Computed values

We ran DFT (PBE) on 2H-ZnS (under biaxial strain of +2% in the (0001) plane) (remark: without LO-TO splitting) and found that its ω_max(Γ) is 316 cm^-1. When unstrained ZnS (F-43m) is measured, the highest zone-centre phonon is 277 cm⁻¹ (Raman scattering at room temperature).
We ran DFT (PBEsol) on tetragonal Sr3HfTi2O9 (P4/mmm) (under biaxial strain of -0.5% in the (100) plane) and found that its effective mass of electrons is 0.60 m₀.
When HfSnTe2Se2 (C2) (+1.5% uniaxial strain along [100]) is calculated with PW91, the effective mass of electrons is 0.60 m₀.
We ran r²SCAN0 on trigonal LiCaGaAs2 (P3m1) and found that its calculated energy band gap is 1.1 eV.
When cubic BeSO4 (F-43m) is calculated with MACE-MPA-0 (machine-learned potential) (remark: without LO-TO splitting), the ω_max(Γ) is 1146 cm^-1.
We ran PBE+D3 on a sheet of Bi2Te2Se (+0.75% biaxial strain in its plane) and found that its effective mass of electrons is 0.09 m₀.
When tetragonal MnFePd6 (P4/mmm) is calculated with DFT (PBEsol), the net spin moment is 1.1 μB per atom.
When a two-dimensional (2D) nanosheet of Mo2Se2TeS (biaxial in-plane strain ε = +3%) is calculated with CHGNet 0.3.0 (machine-learned potential), the minimum optical phonon frequency ω_min at the Γ point (imaginary modes negative) is 43.85 cm^-1.
When tetragonal CeTi2Ga2Sb (P4mm) is calculated with DFT (PBE), the net spin moment is 0.2 μB per atom.
When SrNbSbS6 (P312) is calculated with DFT (LDA), the volume per atom is 24 Å3/atom.
We ran DFT (PBEsol) on TiTaRuCo5 (Pmm2) (-1% biaxial strain in the (100) plane) and found that its calculated energy band gap is 0.0 eV.
When monoclinic Si3Ge5 (Pm) (+2% biaxial strain parallel to (010), zero out-of-plane strain) is calculated with GFN1-xTB (tight binding), the total energy per atom referenced to zero strain is 9.578 meV/atom and the mean in-plane normal stress in the tension-positive convention is 3.089 GPa.